Calculated properties

When HfNbTi2O8 in C222 is calculated with DFT-PBEsol, the D_calc is 5.531 g/cm^3, the mean nearest-neighbor separation is 1.976 Å, the lattice parameter along the a axis is 5.500 Å, the lattice parameter b is 9.843 Å, the lattice constant c is 5.493 Å and the mean distance d_avg of the 6 nearest atoms from the Nb site is 1.985 Å.
When B20 MnGe is calculated with DFT-PBEsol, the D_calc is 8.250 g/cm^3, the mean nearest-neighbor separation is 2.387 Å, the lattice parameter along the a axis is 4.683 Å and the mean distance d_avg of the 13 nearest atoms from the Mn site is 2.679 Å. Measurements on it find a = 4.797 Å (cubic B20 (FeSi type), single crystal X-ray diffraction).
When NaCdP in P63mc, hexagonal is calculated with DFT-PBEsol, the D_calc is 3.680 g/cm^3, the mean nearest-neighbor separation is 2.634 Å, the lattice parameter along the a axis is 4.324 Å, the lattice constant c is 9.274 Å and the mean distance d_avg of the 3 nearest atoms from the Cd site is 2.515 Å.
We ran DFT-PBE on Ba2ZrTiO6 in Fm-3m, cubic and found that its D_calc is 6.038 g/cm^3, its mean nearest-neighbor separation is 2.200 Å, its lattice parameter along the a axis is 8.246 Å and its closest interatomic contact involving titanium is 2.008 Å.
When TiVC2 in Pmmm, orthorhombic is calculated with DFT-PBEsol, the D_calc is 5.300 g/cm^3, the mean nearest-neighbor separation is 2.080 Å, the lattice parameter along the a axis is 2.840 Å, the lattice parameter b is 3.040 Å, the lattice constant c is 4.457 Å and the mean distance d_avg of the 12 nearest atoms from the C site is 2.473 Å.
When IrPtSi2 in Pmm2, orthorhombic is calculated with DFT-PBE, the D_calc is 12.88 g/cm^3, the mean nearest-neighbor separation is 2.448 Å, the lattice parameter along the a axis is 3.067 Å, the lattice parameter b is 3.642 Å, the lattice constant c is 15.36 Å and the mean distance d_avg of the 12 nearest atoms from the Pt site is 2.784 Å.
When AlP in P-6m2 is calculated with DFT (r2SCAN), the D_calc is 2.905 g/cm^3, the mean nearest-neighbor separation is 2.550 Å, the lattice parameter along the a axis is 3.559 Å, the lattice constant c is 3.020 Å and the closest interatomic contact involving aluminum is 2.550 Å. As measured, AlP (cubic, F-43m) has a density of 2.4 g/cm³ (300 K).
We ran DFT-PBE on MgSiN2 in R3m and found that its D_calc is 3.015 g/cm^3, its mean nearest-neighbor separation is 1.794 Å, its lattice parameter along the a axis is 3.098 Å, its lattice constant c is 15.98 Å and its avg. 1NN shell distance (Si site) is 1.645 Å. When MgSiN2 (Pna21) is measured, the density is 3.12 g/cm³ (X-ray density, X-ray powder diffraction).
When BaCaHf2O6 in Amm2 is calculated with DFT (r2SCAN), the D_calc is 7.383 g/cm^3, the mean nearest-neighbor separation is 2.156 Å, the lattice parameter along the a axis is 8.244 Å, the lattice parameter b is 5.822 Å, the lattice constant c is 5.908 Å and the mean distance d_avg of the 6 nearest atoms from the Hf site is 2.074 Å.
When YSc4GaN6 in Cm is calculated with DFT (r2SCAN), the D_calc is 4.966 g/cm^3, the mean nearest-neighbor separation is 2.188 Å, the lattice parameter along the a axis is 14.08 Å, the lattice parameter b is 3.215 Å, the lattice constant c is 6.402 Å and the cell angle beta (conventional cell) is 102.8 °.
We ran DFT-PBE on cubic BaCl2 in Fm-3m (+0.75% uniaxial strain along [001]) and found that its D_calc is 3.441 g/cm^3, its mean nearest-neighbor separation is 3.196 Å, its shortest Cl nearest-neighbour distance is 3.196 Å, its maximum distance from Cl to its first-shell neighbors is 3.196 Å and its average Poisson strain is -0.195 %. When unstrained BaCl2 (Pnma) is measured, the density is 3.9 g/cm³ (298 K).
We ran DFT (r2SCAN) on Na2PbClF6 in Fm-3m and found that its D_calc is 3.191 g/cm^3, its mean nearest-neighbor separation is 2.387 Å, its lattice parameter along the a axis is 9.428 Å and its mean distance d_avg of the 12 nearest atoms from the Na site is 3.345 Å.
We ran DFT-PBE on A15 V3Pt in Pm-3n, cubic and found that its D_calc is 10.38 g/cm^3, its mean nearest-neighbor separation is 2.476 Å, its lattice parameter along the a axis is 4.811 Å and its mean distance d_avg of the 14 nearest atoms from the V site is 2.795 Å. In experiments on it, a = 4.808 Å (cubic).
We ran DFT-PBEsol on Li3AgCl4 in R-3m, rhombohedral and found that its D_calc is 3.240 g/cm^3, its mean nearest-neighbor separation is 2.567 Å, its lattice parameter along the a axis is 3.636 Å, its lattice constant c is 36.32 Å and its avg. 1NN shell distance (Cl site) is 2.548 Å.
When CaZrO3 in P4mm is calculated with DFT-PBEsol, the D_calc is 4.244 g/cm^3, the mean nearest-neighbor separation is 2.088 Å, the lattice parameter along the a axis is 4.032 Å, the lattice constant c is 4.316 Å and the mean distance d_avg of the 4 nearest atoms from the Ca site is 2.397 Å. In the lab, CaZrO3 (perovskite type, Pnma) shows a density of 4.621 g/cm³ (X-ray cell volume).
When YF3 in Pm-3m is calculated with DFT-PBE, the D_calc is 2.892 g/cm^3, the mean nearest-neighbor separation is 2.188 Å, the lattice parameter along the a axis is 4.376 Å and the mean distance d_avg of the 6 nearest atoms from the Y site is 2.188 Å. Measurements on YF3 (Pnma) find a density of 5.069 g/cm³.
We ran DFT-PBE on GaAlNSb in Pmm2, orthorhombic and found that its D_calc is 5.047 g/cm^3, its mean nearest-neighbor separation is 2.154 Å, its lattice parameter along the a axis is 3.172 Å, its lattice parameter b is 4.111 Å, its lattice constant c is 5.867 Å and its mean distance d_avg of the 4 nearest atoms from the Sb site is 2.814 Å.
We ran DFT-PBEsol on LaAlO3 in Imma, orthorhombic and found that its D_calc is 6.583 g/cm^3, its mean nearest-neighbor separation is 2.010 Å, its lattice parameter along the a axis is 5.339 Å, its lattice parameter b is 7.539 Å, its lattice constant c is 5.362 Å and its closest interatomic contact involving aluminum is 1.899 Å. In the lab, LaAlO3 (rhombohedral perovskite, R-3c) shows a density of 6.51 g/cm³.
When SrCd3O4 in R-3m is calculated with DFT-PBEsol, the D_calc is 7.324 g/cm^3, the mean nearest-neighbor separation is 2.391 Å, the lattice parameter along the a axis is 3.434 Å, the lattice constant c is 32.56 Å and the mean distance d_avg of the 6 nearest atoms from the Cd site is 2.380 Å.
When HfNb3O8 in Cm, monoclinic is calculated with DFT-PBEsol, the D_calc is 6.095 g/cm^3, the mean nearest-neighbor separation is 1.964 Å, the lattice parameter along the a axis is 12.10 Å, the lattice parameter b is 4.078 Å, the lattice constant c is 6.703 Å and the cell angle beta (conventional cell) is 105.3 °.
We ran DFT-PBE on BaAl2ZrO6 in P4/mmm, tetragonal and found that its D_calc is 5.824 g/cm^3, its mean nearest-neighbor separation is 2.018 Å, its lattice parameter along the a axis is 3.783 Å, its lattice constant c is 7.543 Å and its mean distance d_avg of the 12 nearest atoms from the Zr site is 2.542 Å.
We ran DFT-PBEsol on CdHgTe2 in P3m1 and found that its D_calc is 6.846 g/cm^3, its mean nearest-neighbor separation is 2.816 Å, its lattice parameter along the a axis is 4.596 Å, its lattice constant c is 7.533 Å and its mean distance d_avg of the 4 nearest atoms from the Hg site is 2.821 Å.
When ZrPtS2Se2 in P2/m, monoclinic is calculated with PBE+D3(BJ), the D_calc is 6.614 g/cm^3, the mean nearest-neighbor separation is 2.496 Å, the lattice parameter along the a axis is 5.884 Å, the lattice parameter b is 3.687 Å, the lattice constant c is 5.920 Å and the cell angle beta (conventional cell) is 96.41 °.
We ran DFT-PBEsol on Cd2STe in P3m1, trigonal and found that its D_calc is 5.499 g/cm^3, its mean nearest-neighbor separation is 2.592 Å, its lattice parameter along the a axis is 4.338 Å, its lattice constant c is 7.125 Å and its mean distance d_avg of the 4 nearest atoms from the Cd site is 2.668 Å.
We ran DFT (r2SCAN) on AgNaBeF4 in P63 and found that its D_calc is 3.884 g/cm^3, its mean nearest-neighbor separation is 1.754 Å, its lattice parameter along the a axis is 5.198 Å, its lattice constant c is 7.888 Å and its mean distance d_avg of the 9 nearest atoms from the Ag site is 2.697 Å.
We ran DFT (r2SCAN) on TaNbAs2 in Pm, monoclinic and found that its D_calc is 8.783 g/cm^3, its mean nearest-neighbor separation is 2.524 Å, its lattice parameter along the a axis is 6.481 Å, its lattice parameter b is 3.305 Å, its lattice constant c is 11.22 Å and its cell angle beta (conventional cell) is 90.02 °.
We ran DFT-PBEsol on Na2InScO4 in P-3m1, trigonal and found that its D_calc is 3.821 g/cm^3, its mean nearest-neighbor separation is 2.123 Å, its lattice parameter along the a axis is 3.258 Å, its lattice constant c is 12.76 Å and its mean distance d_avg of the 2 nearest atoms from the Na site is 2.108 Å.
When LaYGa2O6 in I-42m, tetragonal is calculated with DFT (r2SCAN), the D_calc is 6.793 g/cm^3, the mean nearest-neighbor separation is 2.047 Å, the lattice parameter along the a axis is 5.403 Å, the lattice constant c is 7.758 Å and the mean distance d_avg of the 4 nearest atoms from the Y site is 2.325 Å.
When cubic LaTiO3 in Pm-3m is calculated with DFT (r2SCAN), the D_calc is 6.393 g/cm^3, the mean nearest-neighbor separation is 2.131 Å, the lattice parameter along the a axis is 3.936 Å and the mean distance d_avg of the 3 nearest atoms from the La site is 2.783 Å. In experiments on it, a = 3.92 Å (diffraction).
When NaLiH2S2 in Pccm is calculated with DFT-PBE, the D_calc is 1.369 g/cm^3, the mean nearest-neighbor separation is 1.799 Å, the lattice parameter along the a axis is 5.503 Å, the lattice parameter b is 6.284 Å, the lattice constant c is 6.738 Å and the mean distance d_avg of the 8 nearest atoms from the Li site is 2.666 Å.
We ran DFT-PBEsol on GaAlNP in P3m1 and found that its D_calc is 3.811 g/cm^3, its mean nearest-neighbor separation is 2.035 Å, its lattice parameter along the a axis is 3.500 Å, its lattice constant c is 5.818 Å and its mean distance d_avg of the 4 nearest atoms from the P site is 2.285 Å.
When Zn3ScGaO6 in R3m, rhombohedral is calculated with DFT-PBE, the D_calc is 5.006 g/cm^3, the mean nearest-neighbor separation is 2.000 Å, the lattice parameter along the a axis is 3.317 Å, the lattice constant c is 42.49 Å and the mean distance d_avg of the 3 nearest atoms from the Sc site is 1.915 Å.